DFT results

* K2SO4 (C2/m, no. 12), no spin: PBE volume 17 Å³/atom; vs expt.: K2SO4 (Pnma): volume = 15.36 Å³/atom (200 K, diffraction)